DFT results

We ran DFT (PBEsol) on In substituting for Ge (next to 4 Ge) in Ge3C [P3m1] (1 in 27) and found that its lattice constant a is 3.560 Å, its lattice parameter c is 6.254 Å, its average of the 4 shortest interatomic distances from the doping site is 2.521 Å and its relative change in mean atomic volume is 0.479 %. When a (110)-cut slab of N2 O1 Si2 (≈9 Å thick, N → Sb substitution at the outermost N sites) is calculated with LAK, the ionization potential is 5.0 eV. When ordered Na0.5Li0.5C [No. 44] is calculated with r2SCAN meta-GGA, the low-frequency dielectric constant is 7. We ran PET-OMat-S (machine-learned potential) on Ag1 In1 Ni2 [No. 187] and found that its ΔE_f is 0.1 eV/atom. We ran DFT (PBE) on Mg4Zn4Te5Se3 [Pm] and found that its conduction-band effective mass is 0.13 mₑ. We ran DFT (PBEsol) on Ir1 Mo1 [No. 187] and found that its ΔE_f is -0.2 eV/atom. When ordered In0.5Ga0.25Al0.25As0.75P0.25 [No. 8] is calculated with DFT (PBEsol), the bulk modulus K is 66 GPa. When the (010) surface of AlGa5P6 [Cm] (11.7 Å film) is calculated with revPBE+D3(BJ), the computed bandgap is 1.3 eV. When Cd1 La2 Rh2 [No. 127] is calculated with DFT (PBEsol), the lattice constant a is 7.592 Å, the lattice parameter c is 3.884 Å, the density ρ is 8.842 g/cc, the average nearest-neighbour interatomic distance is 2.881 Å and the separation of the closest pair of atoms is 2.864 Å. We ran DFT (PBE) on the monoclinic HfO2 (001) surface (slab thickness = 5.3 Å) (remark: doubtful: a label or description may not fit the structure that was computed) and found that its ionization potential is 7.1 eV. We ran HSE06@PBE on monoclinic ZrO2 [No. 14] and found that its computed bandgap is 5.6 eV. Experimentally, ZrO2 (P21/c) has a band gap of 5.5 eV. When a Si dopant on a Ge site (site 1 of 2) in Ge2 Nb1 O8 Y1 [No. 82] (1 out of 4) is calculated with DFT (PBEsol), the energy of substitution is -2.9 eV. We ran HSE06 hybrid DFT on a sheet of NbSe2Br2 [P-1] (2 layers) and found that its electron affinity is 3.9 eV. When PtInAl [I-4m2] (under +3.6% of biaxial strain in the (001) plane) is calculated with DFT (PBEsol), the lattice constant a is 4.510 Å and the lattice parameter c is 5.903 Å. When a (10-10)-oriented surface of sederholmite (NiSe) (slab thickness = 12.7 Å) is calculated with PET-OMat-S (machine-learned potential), the γ_surf is 0.5 J/m^2. When a 2D sheet of Al1 Cl2 Fe1 O2 [No. 25] (2-layer stack) is calculated with rev-vdW-DF2 (remark: not the ground state; doubtful), the magnetic moment per atom is 0.7 μB/atom. When the ordered Hg0.5Zn0.5Se0.5Te0.25S0.25 (11-20) surface [No. 160] (slab thickness = 10.7 Å) is calculated with DFT (PBE), the γ_surf is 0.1 J/m^2. We ran r2SCAN+rVV10 on the Cd2 Mg1 Te3 (010) surface [No. 44] (slab thickness = 13.7 Å) and found that its computed bandgap is 2.1 eV. When the Fe1 Ni1 Te2 (11-20) surface [No. 164] (slab thickness = 5.8 Å) is calculated with PBE+rVV10L (remark: doubtful), the density of states N(E) averaged over approximately E_F ± 0.2 eV is 1.137 states/eV per atom. We ran DFT (PBEsol) on the Pd1 Sn1 Th1 (110) surface [No. 216] (slab thickness = 14.2 Å) and found that its E_vac − E_F is 3.5 eV. When Ga4 Ti5 [No. 193] is calculated with r2SCAN+rVV10, the density of states N(E) averaged over approximately E_F ± 0.4 eV is 0.976 states/eV per atom. When F substituting for O (next to 4 Y) in Y3ScO6 [P3m1] (1 in 18) is calculated with HSEsol, the computed largest energy gap near the Fermi level is 5.193 eV and the computed E_gap (HOMO-LUMO) is 0.000 eV. We ran rev-vdW-DF2 on a sheet of PbBrI [P3m1] (1 layer) (remark: doubtful) and found that its ionization potential is 6.7 eV. We ran LDA (VWN) on a 2D sheet of ordered In0.5Ga0.5Se0.5Te0.5 [No. 160] (1L) and found that its computed bandgap is 1.5 eV.